First-principles data

According to r²SCAN, AlIrO$_4$ in I4$_1$md has a shear modulus of elasticity of 129 GPa and a Young's modulus E of 331 GPa. At the r²SCAN level, BaNb$_2$O$_6$ in Pbcn shows a V/N of 14.7 Å³/atom. As measured, BaNb2O6 (P21/c) has a volume of 13.86 Å³/atom (diffraction). At the r²SCAN level, the (201) face of Co$_3$P in Pnma shows a work function of 4.63 eV. At the HSE level, GaVO$_4$ in P2/c shows a calculated minimum vertical gap between the valence and conduction bands of 5.06 eV. According to AMSET without the carriers' screening of phonons (r2SCAN's bands fitted to HSE06's, with spin-orbit coupling), Cu$_2$HfTe$_3$ in C2/m (temperature: 600, bands: hse06, carriers: holes, doping: 19) has a hole mobility at 600 K (AMSET) of 130 cm²/Vs, an AMSET hole mobility along the second-best axis at 600 K of 72 cm²/Vs, a Fröhlich scattering fraction for holes in the impurity-free crystal at 600 K of 92 %, a 1/τ$_{POP}$ (holes, pure crystal, 600 K) of 36.0 per ps, an AMSET carrier mobility at a p-type doping level of 10¹⁹ cm⁻³ and T = 600 K of 103 cm²/Vs and an electrical conductivity σ computed with AMSET for 10¹⁹ cm⁻³ hole doping at 600 K of 170 S/cm. According to vdW-DF3-opt2, CaNd2Te8Se2 in P-4m2 has a crystallographic density D$_x$ of 6.36 g/cc, a ΔE vs. competing phases of 67 meV/atom and a Fermi-level density of states of 0.26 per eV per atom. At the HSE level, Tl$_2$Ta$_3$NbO$_{11}$ in C222$_1$ shows a calculated energy band gap of 2.58 eV. According to r2SCAN+rVV10, the (100) face of KAuH$_3$ in I4/mmm has an IP of 4.94 eV.